- BaMo2F8 (Immm): SevenNet-l3i5 (machine-learned potential) (remark: not the ground state) volume per atom 16.1 Å^3/atom
- Nb5WMo4 (P4/mmm): r2SCAN+SOC volume per atom 16.7 Å^3/atom
- ScCuS2 (P3m1): MACE-MPA-0 (machine-learned potential) volume per atom 18.4 Å^3/atom [experimental value: volume = 18.40 Å³/atom (diffraction)]
- La4YIn5 (P4/mmm): PET-OMat-S (machine-learned potential) volume per atom 30.2 Å^3/atom